First-principles data

β-gallium monoselenide in P6₃/mmc, no. 194, Be-on-Ga substitution (BeGa), 6.25% Be / rev-vdW-DF2 / calculated max. energy gap near EF: 0.484 eV / calculated gap between the highest occupied and lowest unoccupied levels: 0.000 eV [experiment: undoped GaSe (P63/mmc): band gap 2.0 eV]
orthorhombic OsCl₄ (osmium(IV) chloride) in Cmmm, no. 65, vanadium-on-Os substitution, 1 in 6 / rVV10 / calculated max. energy gap near EF: 0.266 eV / calculated gap between the highest occupied and lowest unoccupied levels: 0.266 eV
rhombohedral NaBa₃TaO₆ in R3̄c, no. 167 / HSEsol / calculated max. energy gap near EF: 4.920 eV / calculated gap between the highest occupied and lowest unoccupied levels: 4.920 eV
trigonal In₄Ga₄S₃Se₅ in P3m1, no. 156, neutral vacancy on the S sublattice (VS) (site 3 of 3), 48-atom cell / HSE06+D3(BJ) / calculated max. energy gap near EF: 1.258 eV / calculated gap between the highest occupied and lowest unoccupied levels: 1.258 eV